{"formula": "Mn₂ZnTe₄", "sg": "Fd3̄m, cubic", "xc": "PET-OMat-S (machine-learned potential)", "atomic volume [A^3/atom]": 27.2}
{"formula": "B1 AgCl", "case": "(111) in-plane biaxial strain of +0.8%", "xc": "PBE+D3(BJ)", "conduction-band effective mass [mₑ]": 0.27, "observed": "unstrained AgCl (Fm-3m): electron mass = 0.43 m_e"}
{"formula": "NiPt₃GeSi₃", "sg": "Pm, monoclinic", "xc": "PBE", "lattice parameter a [Å]": 5.544, "unit-cell parameter b [Å]": 3.592, "lattice parameter c [Å]": 6.036, "ρ [g cm⁻³]": 11.06, "average nearest-neighbor distance [Å]": 2.397, "β angle of the conventional unit cell [°]": 90.14}
{"formula": "Sn₂ZnMgO₆", "sg": "Cm, monoclinic", "xc": "HSE06@PBE", "theoretical band gap E_g [eV]": 3.34}
{"formula": "GaIn₅P₆", "sg": "Pm, monoclinic", "case": "-4.5% strain along the [010] axis, no transverse cell relaxation", "xc": "LDA", "remark": "doubtful", "strain energy per atom [meV atom⁻¹]": 20.67}
{"formula": "rutile SnO₂", "sg": "P4₂/mnm, tetragonal", "xc": "PBE+D3(BJ)", "wavenumber of the lowest-lying optical phonon at the Brillouin zone centre (negative if imaginary) [cm^-1]": 74.90}
{"formula": "LuGaAl2S6", "sg": "R3", "xc": "r²SCAN+rVV10", "hole effective mass (harmonic mean over directions) [mₑ]": 0.970}
{"formula": "BN", "case": "sheet, +1% biaxial strain in its plane", "xc": "PET-MAD-S 1.6 (machine-learned potential)", "remark": "without LO-TO splitting", "highest phonon wavenumber at q = 0 (without LO–TO splitting) [cm^-1]": 1183}
{"formula": "ZnHgTe₂", "sg": "P4̄m2, tetragonal", "xc": "PBE", "lattice parameter a [Å]": 4.517, "lattice parameter c [Å]": 6.436, "ρ [g cm⁻³]": 6.591, "average nearest-neighbor distance [Å]": 2.734}
{"formula": "zinc blende ZnS", "case": "+1.6% strain along the [001] axis, no transverse cell relaxation", "xc": "PBE", "hole effective mass (harmonic mean over directions) [mₑ]": 0.360, "strain energy per atom [meV atom⁻¹]": 1.311, "tension-positive uniaxial stress [GPa]": 1.512, "observed": "unstrained ZnS (zincblende, F-43m): hole mass = 0.59 m_e (300 K)"}
{"formula": "HfSiTe", "sg": "P4/nmm", "xc": "PBEsol", "ρ [g cm⁻³]": 8.833, "average nearest-neighbor distance [Å]": 2.744, "lattice parameter a [Å]": 3.642, "lattice parameter c [Å]": 9.473, "mean distance d_avg of the 5 nearest atoms from the Te site [Å]": 3.040, "observed": "density = 8.47 g/cm³ (calculated from lattice parameters), a = 3.67, c = 9.73 Å (diffraction)"}
{"formula": "Ti4Ge3C", "sg": "P-43m", "xc": "LDA", "remark": "without LO-TO splitting", "highest phonon wavenumber at q = 0 (without LO–TO splitting) [cm^-1]": 626}